Calculated properties

In3BiSe2Te4 [Imm2]; PET-OMAD-S (machine-learned potential); bulk elastic modulus: 47 GPa
Zn3CaO4 [Amm2], -1% isotropic strain within the (010) plane; LDA; energy difference ΔE with respect to the unstrained lattice: 1.651 meV per atom; average in-plane normal stress (+ tensile, − compressive): -2.040 GPa
AlInHgTe4 [I-4]; PBEsol; calculated band gap Eg: 0.99 eV
Sn2BiLiO6 [R3]; PBEsol; lattice parameter a: 5.576 Å; unit-cell parameter c: 14.03 Å; theoretical density: 7.244 g/cm³; average nearest-neighbour interatomic distance: 2.095 Å; d_min(O–first shell): 2.036 Å; largest O–ligand distance in the first coordination shell: 2.383 Å
Al2NP [R3m], +1.5% biaxial strain in the (0001) plane; PBEsol; frequency of the lowest Γ-point optical mode (negative values denote imaginary frequencies): 148.7 cm^-1
fcc Pb; PBE; lattice parameter a: 5.028 Å; theoretical density: 10.83 g/cm³; average nearest-neighbour interatomic distance: 3.555 Å [measured: a = 4.94 Å (fcc, 293 K), density = 11340 kg/m³, or 11.34 g/cm³ (sheet)]
Co2CaSrO4 [I4/mmm], +1.5% isotropic strain within the (110) plane; RPBE; electronic DOS in a window of about ±0.2 eV centered on the Fermi energy: 0.679 states/eV per atom; degree of spin polarisation around EF: -73.14 %; highest spin magnetic moment among all atomic sites: 1.801 μ_B
Ru3PtNi3Ge4 [P3m1]; MACE-MPA-0 (machine-learned potential); bulk elastic modulus: 195 GPa
KLiH2O2 [Pm], -2% biaxial strain in the (100) plane; SevenNet-l3i5 (machine-learned potential); V/N: 13.0 Å³ per atom
In7P6As [R3m], +1.6% (0001) biaxial strain, out-of-plane dimension fixed; GFN1-xTB (tight binding); energy difference ΔE with respect to the unstrained lattice: 6.182 meV per atom; average in-plane normal stress (+ tensile, − compressive): 2.236 GPa
CuPd3 [Cmmm]; r2SCAN; electronic DOS in a window of about ±0.2 eV centered on the Fermi energy: 1.026 states/eV per atom
FeNaO2 [C2/m], -1% isotropic strain within the (001) plane; PBEsol+U; total magnetic moment per atom: 0.00 μB/atom [measured: unstrained FeNaO2 (R-3m): saturation moment per atom = 1.25 μB (in a saturating field, pulsed-field magnetization to 25 T)]
SnGeSTe [R3m]; PBE (remark: doubtful: it includes the strain energy of another functional's geometry); formation energy per atom: -0.22 eV/atom
Zn5SeTe4 [R3m]; PBEsol; theoretical density: 5.672 g/cm³; average nearest-neighbour interatomic distance: 2.570 Å; lattice parameter a: 4.236 Å; unit-cell parameter c: 51.79 Å; ⟨dNN⟩ (Zn site, 4-fold coordination): 2.593 Å
CuAuCl2 [P3m1]; PET-OMat-S (machine-learned potential); frequency of the lowest Γ-point optical mode (negative values denote imaginary frequencies): -62.85 cm^-1
W2S3Se, sheet, +1.5% uniaxial strain along a shortest lattice vector; LDA (remark: doubtful); electron affinity: 3.78 eV
InScN2 [P3m1]; PET-OMat-S+D3(BJ) (machine-learned potential); V/N: 12.0 Å³ per atom
ZrHfC2 [P4/mmm]; r2SCAN+rVV10; formation energy per atom: -1.13 eV/atom
Nb2CN [R-3m], +0.8% axial strain in the [0001] direction; PBEsol; V/N: 11.1 Å³ per atom
HfN [P63/mmc]; optB88-vdW; calculated band gap Eg: 0.00 eV [measured: HfN (Fm-3m): band gap = 0 eV (a metal, no gap)]
TiZrPb2O6 [R3m], -3% [0001] uniaxial strain, lateral dimensions fixed; PBEsol; hole effective mass (harmonic mean over directions): 0.537 m₀; energy difference ΔE with respect to the unstrained lattice: 8.637 meV per atom; axial stress under uniaxial loading (tensile positive): -6.702 GPa
SrHfO3 [R3m]; LAK (remark: doubtful); V/N: 14.1 Å³ per atom
Al5YN6 [P3m1], +1.5% isotropic strain within the (11-20) plane; LDA; calculated Eg^dir: 2.522 eV
CaNaAsO4 [Pnma], +3% isotropic strain within the (001) plane; LDA; calculated band gap Eg: 3.38 eV